Within PBEsol, TaTiCN [R3m] (under 6 GPa) is found to have an electronic density of states near the Fermi level (within about 0.2 eV) of 0.307 states/eV per atom and an average electron speed at the Fermi level of 7.258 10⁵ m/s.

Within PBEsol, Cr4ZnCuO8 [I-4m2] (biaxial ε∥ = +2.4%, (100) plane) (remark: doubtful) is found to have a strain along the (100) plane normal of -2.264 %.

Within PBE, Pt3S2Se4 [Cm] (+2% strain along the [001] axis, no transverse cell relaxation) (remark: doubtful) is found to have an electronic density of states near the Fermi level (within about 0.2 eV) of 0.172 states/eV per atom.

Within SevenNet-0+D3(BJ) (machine-learned potential), 1T-SnSe2 [P-3m1] (-3% biaxial strain in the (0001) plane) is found to have a mean atomic volume of 24 Å³/atom. Measurements on unstrained SnSe2 (P-3m1) find a volume of 25.64 Å³/atom (diffraction).

NiCo2VSi2 [Pmc21] (+2.4% equibiaxial strain in (001), other strain components zero) was studied in PBE (remark: doubtful), where its E_strained − E_unstrained equals 17.78 meV per atom.

Within PBE, hexagonal FeGe [P6/mmm] is found to have a unit-cell edge length a of 4.970 Å, a lattice parameter c of 4.052 Å, a density of 7.383 g cm⁻³ and a mean nearest-neighbor separation of 2.483 Å. Experiment gives FeGe (P6/mmm) a = 4.995, c = 4.053 Å (hexagonal B35 (CoSn-type) kagome, undistorted 1x1x1, single crystal, 300 K, single-crystal X-ray diffraction).

Al4In2P3As3 [Cm] was studied in PBEsol (remark: doubtful), where its average electron effective mass equals 0.33 m₀.

Within PBEsol+D3(BJ), BaCl2 [Pnma] is found to have a mean atomic volume of 27 Å³/atom. Experimentally, it has a volume of 29.24 Å³/atom (diffraction).

B1 TiC was studied in GFN1-xTB (tight binding), where its aggregate compressional wave velocity VP equals 9.523 km/s, its isotropic aggregate VS equals 5.262 km/s and its θD^el equals 815.7 K. When it is measured, the longitudinal speed of sound is 10.03 km/s (298 K), the transverse speed of sound is 6.1 km/s (ceramic, 96% dense, pulse-echo ultrasonic) and the Debye temperature is 845 K (calorimetric).

Pb5CdS6 [Cmm2] was studied in HSE06@PBE, where its calculated smallest direct gap equals 1.062 eV.

perovskite NiLaO3 [R-3c] was studied in RPBE, where its electronic density of states near the Fermi level (within about 0.2 eV) equals 0.327 states/eV per atom, its spin polarisation in the vicinity of the Fermi level equals -28.19 % and its largest single-site spin moment (m_max) equals 0.468 μB.

Within PBE+U, Ta2Co2Mn2O9 [P-3c1] is found to have a mean atomic volume of 12 Å³/atom.

Within PBE0, AlBN2 [Pmm2] (under 4.5 GPa) (remark: doubtful: the step to a band edge, which was taken from another method's bands, may not hold here) is found to have a calculated band gap Eg of 4.7 eV.

Pd2Ni4FeMn [P-4m2] was studied in PET-OMat-S (machine-learned potential), where its elastic stiffness constant C44 equals 104.8 GPa.

Within HSE06@PBE, ordered Ge0.25Si0.75O2 [P3] is found to have a calculated band gap Eg of 6.7 eV.

Within MACE-MPA-0 (machine-learned potential), CoTe [P63/mmc] (biaxial ε∥ = +1.5%, (0001) plane) is found to have a mean atomic volume of 18 Å³/atom.